Computed values

Compound; Symmetry; Case; lab value; Functional; Remark; Result
W3NbS7Se; Pm; +1% (001) biaxial strain; -; DFT-LDA; -; "energy relative to the unstrained cell 3.144 meV/atom; mean in-plane stress, positive in tension 2.830 GPa"
Zr7NiSi8; Pm; -; -; GGA-PBEsol; -; formation energy -0.8 eV/atom
AlInN2; P3m1; -; -; PET-OMAD-S (machine-learned potential); without LO-TO splitting; highest zone-center phonon 702 cm-1
FePS3; C2/m; -; ordered moment = 4.52 μB (monoclinic layered, single crystal, for Fe, 2 K, single-crystal neutron diffraction); HSEsol; -; largest spin moment on one atom 3.551 μB
TiZr4O10; R-3m; -; Zr0.8Ti0.2O2 (alloy, tetragonal, P42/nmc): band gap = 3.68 eV (film, photocurrent spectroscopy); GGA-PBEsol; -; theoretical band gap 2.1 eV
MoNb3; Fm-3m; -; -; GGA-PBEsol; -; volume 17 Å³/atom
BiGaO3; R-3; -; -; GGA-PBEsol; -; "density 7.534 g/cm³; mean distance to the nearest neighbour 2.007 Å; lattice constant a 5.182 Å; lattice constant c 18.58 Å; mean distance from the Ga site to its 6 nearest neighbours 1.985 Å"
Al2RhTi; I4/mmm; using the TiCoAl2 cell parameters; -; GGA-PBEsol; -; magnetic moment 0.3 μB/atom
TiWO4; Cmmm; [010] axis strained uniaxially by +0.8%; -; GGA-PBE; -; "density of states within about 0.2 eV of the Fermi level 0.634 states/eV per atom; energy relative to the unstrained cell 0.833 meV/atom; uniaxial stress, positive in tension 2.904 GPa"
BST50; I4mm; applied [001]–[100] shear of +1.5%; -; SevenNet-0 (machine-learned potential); -; shear stress 0.904 GPa
Si8CGe7; Amm2; [100] axis strained uniaxially by -2%; -; r2SCAN meta-GGA; -; theoretical band gap 0.0 eV
Sn2NiCu4Ag; R3m; -; -; WC; -; volume 14 Å³/atom
Cd3SnSe2Te2; C2/m; -; -; GGA-PBEsol; -; volume 26 Å³/atom
NiIrMn6; P4/mmm; -; -; MACE-MPA-0 (machine-learned potential); -; "shear modulus (Hill average) 110.6 GPa; Young's modulus (Hill average) 256.9 GPa; elastic constant C11 224.3 GPa; elastic constant C12 71.36 GPa; elastic constant C13 86.32 GPa; elastic constant C33 201.7 GPa"
L10 CuNi; -; -; -; r2SCAN meta-GGA; without LO-TO splitting; highest zone-center phonon 286 cm-1
Sn3Ag2; P-3m1; [11-20] axis strained uniaxially by -1%; -; vdW-DF; -; theoretical band gap 0.0 eV